r²SCAN run on Hf₄B₂Te [P6₃/mmc] finished: V/N = 18.4 Å³ per atom
the study of a defect (r2SCAN+rVV10, against HSE06's band edges, with one trapped carrier's self-interaction removed) run on RuP₂O₆ [C2/c], Hᵢ defect finished: defect formation energy E_f (E_F at midgap, most favorable chemical potentials) = 1.09 eV
r²SCAN run on Ca₃N₂₂ [Cmmm] (remark: with most of the surface rearranged) finished: mean surface energy of the equilibrium morphology = 0.16 J/m2, relative area of the most exposed facet family in the Wulff construction = 62 %, Wulff shape flatness = 1.18, elongation of the equilibrium crystal habit = 1.37, 5 nm particle formation energy = -0.152 eV atom⁻¹
HSE run on YCl₃ [P6₃/mmc] finished: calculated smallest valence-to-conduction band separation at the same k-point = 4.71 eV, calculated band gap with SOC = 4.71 eV
r²SCAN run on CdGeN₂ [Pna2₁] finished: crystal density = 6.74 g/cc, atomisation energy per atom = 3.74 eV atom⁻¹
r²SCAN run on CdSrB₂O₅(100) [P2₁/c] finished: surface energy γ = 0.52 J/m2
r²SCAN run on Ag2Nb3O9 [P1] finished: V/N = 12.6 Å³ per atom
r2SCAN+rVV10 run on Cu₆C₅N [P3m1] finished: E_form = 0.23 eV atom⁻¹
r²SCAN run on Mg2CrO5 [C2/m] finished: E_form = -2.40 eV atom⁻¹
r2SCAN+rVV10 run on Sr5Ag2Bi5 [C2/m] finished: crystal density = 7.16 g/cc, formation energy with respect to competing phases = 34 meV per atom, atomisation energy per atom = 3.23 eV atom⁻¹, electronic density of states at the Fermi level N(E_F) = 0.34 per eV per atom
a learned potential, on slabs that it relaxed and DFT didn't run on CoNdSi [P4/nmm] finished: weighted surface energy ⟨γ⟩ from the Wulff construction (slabs optimised with an ML potential, not with DFT) = 1.26 J/m2, percentage area of the dominant form in the equilibrium habit, from slabs optimised with a machine-learned interatomic potential and not DFT = 43 %, equilibrium morphology flatness from MLFF-optimised slabs without DFT re-optimisation = 1.94, Wulff shape elongation (MLIP-relaxed slabs, no DFT relaxation) = 1, sphericity Ψ of the Wulff construction from slabs optimized with a machine-learned interatomic potential and not with DFT = 0.86
r2SCAN+U, scaled to measurement run on ZnGeTeO₆ [P312] finished: Mn²⁺ emission energy (r2SCAN+U) = 2.04 eV
r2SCAN+U+rVV10 run on GaFeO₃ [R3̄] finished: net magnetization = 0.00 μB/atom; vs experiment: GaFeO3 (orthorhombic Pc2_1n, Pna21): saturation moment per atom 0.09 μB (ceramic, 5 K, vibrating sample magnetometry)
band alignment in G0W0 (on r2SCAN's bands) run on NaGeSiN₃(110) [Cc] finished: ionisation energy of the most stable surface (G₀W₀) = 6.04 eV, one-shot GW electron affinity at the most stable facet = 0.52 eV
r²SCAN run on Sn3I4Br2 [Fdd2] finished: E_form = -0.61 eV atom⁻¹
r²SCAN run on Cd₃WV₂Ti₂ [P4/mmm] finished: V/N = 17.2 Å³ per atom
r²SCAN run on Sc2Ge2O7 [C2/c] finished: net magnetization = 0.00 μB/atom
r2SCAN+rVV10 run on RhPr₃Te₄ [I4̄2d] finished: crystal density = 7.51 g/cc, formation energy with respect to competing phases = -16 meV per atom
r²SCAN run on Cd5Be2O7 [C2] finished: crystal density = 6.49 g/cc, formation energy with respect to competing phases = 132 meV per atom, atomisation energy per atom = 3.96 eV atom⁻¹
r²SCAN run on Pd4AsSe7 [P21], (10-1) surface, slab: large finished: H adsorption energy (r2SCAN) = -0.16 eV, S adsorption energy (r2SCAN) = -0.24 eV, r²SCAN adsorption energy difference ΔE_H* − ΔE_S* = 0.08 eV
r²SCAN run on Hf₂CuN₃ [R3̄m] finished: shear modulus = 60 GPa, Young modulus = 164 GPa
r2SCAN+rVV10 run on 2H-MoSeS finished: crystal density = 5.95 g/cc, formation energy with respect to competing phases = 6 meV per atom, atomisation energy per atom = 4.79 eV atom⁻¹
r²SCAN run on Ti₂HfN₃(100) [C2/m] finished: electron work function = 2.35 eV
PBEsol, from the Fermi surface run on MoBe2 [Fd-3m] finished: average unscreened plasma frequency = 3.32 eV